Computed values

cubic KNbO3 (biaxial ε∥ = +1%, (001) plane) was studied in PBEsol, where its volume equals 12.9 Å³ per atom. When unstrained KNbO3 (P4mm) is measured, the volume is 12.98 Å³/atom (diffraction).
Bi2 Ge1 Te4 (R-3m) (biaxial ε∥ = -1%, (0001) plane) was studied in LDA (remark: doubtful), where its mean electron effective mass equals 0.11 electron masses.
Within PBEsol, tin cadmium oxide (SnCdO2) (P4mm) is found to have a mean electron effective mass of 0.36 electron masses.
strontium magnesium osmium oxide (SrMgOsO4) (I4mm) was studied in PBEsol, where its density equals 6.922 g/cm³, its mean distance to the nearest neighbour equals 1.989 Å, its lattice constant a equals 3.815 Å, its lattice constant c equals 12.07 Å and its mean distance from the Mg site to its first shell of neighbours equals 1.972 Å.
Within PBE, Be1 Cd1 S1 Se1 (P3m1) is found to have a density of 4.490 g/cm³, a mean distance to the nearest neighbour of 2.281 Å, a lattice constant a of 3.879 Å, a lattice constant c of 13.19 Å and a mean distance from the Be site to its 4 nearest neighbours of 2.284 Å.
cobalt telluride (CoTe) (P63/mmc) (lattice parameters set to CrTe values) was studied in WC, where its density of states within about 0.2 eV of the Fermi level equals 1.515 states/eV per atom, its mean Fermi velocity equals 2.230 10⁵ m/s, its spin polarisation near the Fermi level equals -42.61 % and its largest spin moment on one atom equals 1.598 μB.
Within PBE, lead zirconium titanium oxide (Pb2ZrTiO6) (Pmm2) is found to have a longest distance from Pb to its first shell of neighbours of 2.623 Å.
Within PET-MAD-S 1.6 (machine-learned potential), a free-standing 2D crystal of tantalum platinum sulfide (TaPtS4) (+4.5% in-plane biaxial strain) is found to have an energy relative to the unstrained cell of 33.57 meV/atom and a mean in-plane stress, positive in tension of 3.152 N/m.
the Co-Pd compound CoPd3 (P63/mmc) (lattice parameters set to CoNi3 values) was studied in LDA, where its net magnetic moment equals 0.68 μB per atom. Experimentally, unstrained CoPd3 (phase not stated) has a saturation moment per atom of 0.85 μB (extrapolated to 0 K and infinite field, magnetic induction).
Within MS2, Co3 Ge2 Pt1 Si2 (Pm) is found to have a calculated band gap of 0.00 eV.
Within PBEsol, Co2GeSi (P21) (+2% biaxial strain in the (001) plane) is found to have a volume of 11.5 Å³ per atom.
Within PBEsol, sodium mercury iodide (Na2HgI4) (I-4) (biaxial ε∥ = +2%, (001) plane) is found to have a mean electron effective mass of 0.39 electron masses.
Mg3S2Se (P31m) was studied in LDA, where its calculated band gap equals 2.73 eV.
O2 Si1 (P6222) (uniaxial ε_[0001] = +1%, ε⊥ = 0) was studied in WC, where its energy relative to the unstrained cell equals 0.843 meV/atom and its uniaxial stress, positive in tension equals 1.965 GPa.
ZnCdO2 (P4/mmm) (+2.4% biaxial strain in the (100) plane) was studied in PBEsol, where its volume equals 11.8 Å³ per atom.
Within GLLB-SC, B1 MgO is found to have a mean electron effective mass of 0.41 electron masses.